Calculated properties

When WS3 in Pm-3m, cubic is calculated with LDA, the atomic volume is 25 Å3/atom. When Ti3VO8 in Cm (+0.5% biaxial strain in the (001) plane) is calculated with MACE-MPA-0 (machine-learned potential), the atomic volume is 12 Å3/atom. When Li2SnF6 in P-31m, trigonal (+0.5% strain applied along the [11-20] axis) is calculated with GGA-PBE, the atomic volume is 11 Å3/atom. When CaGa4O7 in C2/c, monoclinic (biaxially strained by +1% in the (001) plane) is calculated with PET-OMAD-S+D3(BJ) (machine-learned potential), the atomic volume is 13 Å3/atom. When unstrained CaGa4O7 (C2/c) is measured, the volume is 13.36 Å³/atom (diffraction). We ran r²SCAN on LuCoGa5 in P4/mmm, tetragonal (-2% strain applied along the [001] axis) and found that its atomic volume is 16 Å3/atom. We ran GGA-PBE on Er3Fe13C2 in P6/mmm, hexagonal and found that its atomic volume is 13 Å3/atom. When CoAl4 in C2/m, monoclinic (under 10 GPa) is calculated with rev-vdW-DF2, the atomic volume is 13 Å3/atom. When hexagonal close-packed Ir (under 5 GPa) is calculated with PET-OMat-S (machine-learned potential), the atomic volume is 14 Å3/atom. In experiments on Ir (Fm-3m) at ambient pressure, the volume is 14.15 Å³/atom (diffraction). We ran GGA-PBE on HfZrSi2O8 in P2, monoclinic and found that its atomic volume is 11 Å3/atom. We ran rigid-ion Morse (force field) on LiScO2 in P-6m2, hexagonal and found that its atomic volume is 12 Å3/atom. We ran GGA-PBE on Zn2SSe in P-4m2, tetragonal (biaxially strained by +1% in the (001) plane) and found that its atomic volume is 22 Å3/atom. When rutile VO2 in P42/mnm is calculated with r²SCAN, the atomic volume is 10 Å3/atom. Measurements on it find a volume of 9.77 Å³/atom (diffraction). We ran PET-OMat-S (machine-learned potential) on W3Ni2Al4 in C222, orthorhombic (under 2.5 GPa) and found that its atomic volume is 14 Å3/atom. We ran GGA-PBEsol on calcite-type ScBO3 and found that its atomic volume is 10 Å3/atom. In the lab, it shows a volume of 9.93 Å³/atom (diffraction). We ran GGA-PBE on Sc2InGaO6 in R3, rhombohedral and found that its atomic volume is 12 Å3/atom. We ran optB88-vdW on Ga4P3As in Amm2, orthorhombic and found that its atomic volume is 22 Å3/atom. When Sc3GaN4 in R-3m is calculated with GGA-PBE, the atomic volume is 11 Å3/atom. We ran LDA on ZrSnTe4 in P-3m1 and found that its atomic volume is 29 Å3/atom. When Pb2SSe in P4/nmm, tetragonal is calculated with CHGNet 0.3.0 (machine-learned potential), the atomic volume is 29 Å3/atom. We ran GGA-PBE on cubic spinel CuIn5S8 and found that its atomic volume is 23 Å3/atom. When NbVO5 in Cm, monoclinic (biaxially strained by +3% in the (001) plane) is calculated with GGA-PBE, the atomic volume is 14 Å3/atom. We ran LDA on ZrTiSi4 in Amm2 (-2.4% biaxial strain in the (100) plane) and found that its atomic volume is 14 Å3/atom. When TaSiC2 in P63mc, hexagonal is calculated with r²SCAN, the atomic volume is 12 Å3/atom. When baddeleyite-type TiO2 in P21/c, monoclinic (biaxially strained by +0.8% in the (001) plane) is calculated with GGA-PBE, the atomic volume is 10 Å3/atom. Measurements on unstrained TiO2 (P21/c) find a volume of 8.68 Å³/atom (diffraction).